DFT results

IrSbP (P21/c), +3% biaxial strain in the (001) plane, other dimensions held | DD-RSH-CAM+SOC | calculated direct band gap: 0.939 eV
monoclinic ZrMoGe2Si2 (C2/m, #12) | GGA-PBEsol | softest optical mode frequency at q = 0 (negative if unstable): 151.2 cm^-1 | electron-phonon coupling strength λ: 0.351 | electronic mean free path ℓ at room temperature: 8.530 nm
trigonal gallium tin antimonide GaSnSb (P-3m1, #164), +3% axial strain in the [1-100] direction | optB86b-vdW | mean atomic volume: 32.2 A^3/atom
orthorhombic InGa3As2P2 (Amm2, #38) | PET-MAD-S 1.6 (machine-learned potential) | mean atomic volume: 22.9 A^3/atom
GdGeO (C2/m), on the lattice of GdSiO | SevenNet-l3i5 (machine-learned potential) | maximum zone-centre phonon frequency ω_max of the modelled cell: 462.3 cm^-1
tetragonal Y-Sc-Pt compound YScPt (P4/nmm, #129) | HSE (remark: without LO-TO splitting) | highest phonon wavenumber at q = 0 (without LO–TO splitting): 252 cm^-1
NaHg2GaS4 (I-42m) | BLYP | formation energy from the elements: -0.70 eV per atom
monoclinic NbOIBr2 (C2, #5) | r2SCAN+D3(BJ) | reciprocal of the direction-averaged inverse hole effective mass: 1.697 m_0
In2Ga5N6Sb (R3m) | PET-OMAD-S (machine-learned potential) | softest optical mode frequency at q = 0 (negative if unstable): 17.40 cm^-1
Ti3Cu4Si2 (P-62m), on the lattice of Ti3Cu4Ge2 | optB88-vdW | density of states within about 0.2 eV of the Fermi energy: 0.561 states/eV per atom
monoclinic Ge3TiO8 (P2/m, #10) | GGA-PBEsol | elastic-constant Debye temperature TD: 737.9 K
1T-platinum ditelluride, +0.5% axial strain in the [11-20] direction | HSE | mean atomic volume: 25.2 A^3/atom; vs experimental value: unstrained PtTe2 (P-3m1): volume = 24.43 Å³/atom (diffraction)